DFT-LDA predicts that BaPtTe (P-6m2) (remark: without LO-TO splitting) has a top zone-centre optical mode of 162 1/cm.

DFT (PBEsol) predicts that matlockite-type SrFBr (P4/nmm) (remark: without LO-TO splitting) has a top zone-centre optical mode of 288 1/cm.

DFT (PBEsol) gives Sr2AgAuCo2Si4 (C222) (remark: without LO-TO splitting) a top zone-centre optical mode of 353 1/cm.

PET-OMAD-S+D3(BJ) (machine-learned potential) gives W3MoS3Se5 (P3m1) (+2% biaxial strain in the (0001) plane, other dimensions held) (remark: without LO-TO splitting) a top zone-centre optical mode of 407 1/cm.

DFT (PBEsol) predicts that MgHg3S4 (P3m1) (+2.25% shear strain between [1-100] and [0001]) (remark: without LO-TO splitting) has a top zone-centre optical mode of 338 1/cm.

BLYP predicts that In2O3 (P63/mmc) (remark: without LO-TO splitting) has a top zone-centre optical mode of 549 1/cm. Experimentally, In2O3 (cubic bixbyite, Ia-3) has a highest zone-centre phonon of 628 cm⁻¹ (powder, 300 K, Raman scattering).

EAM (force field) predicts that CsCl-type PdAl (remark: without LO-TO splitting) has a top zone-centre optical mode of 215 1/cm.

MACE-MPA-0 (machine-learned potential) predicts that alpha-tantalum hemicarbide (+1.6% biaxial strain in the (11-20) plane, other dimensions held) (remark: without LO-TO splitting) has a top zone-centre optical mode of 544 1/cm.

DFT (PBEsol) gives K2PtCl4 (P4/mmm) (remark: without LO-TO splitting) a top zone-centre optical mode of 335 1/cm. In experiments on it, the highest zone-centre phonon is 333 cm⁻¹ (powder, Raman).

r2SCAN meta-GGA predicts that V4Ni (C2/m) (on the lattice of V4Rh) (remark: without LO-TO splitting) has a top zone-centre optical mode of 262 1/cm.

r2SCAN meta-GGA gives BiInS3 (P21/m) (remark: without LO-TO splitting) a top zone-centre optical mode of 304 1/cm.

PET-OMAD-S (machine-learned potential) gives CdZn3Si2O8 (R-3m) (remark: without LO-TO splitting) a top zone-centre optical mode of 808 1/cm.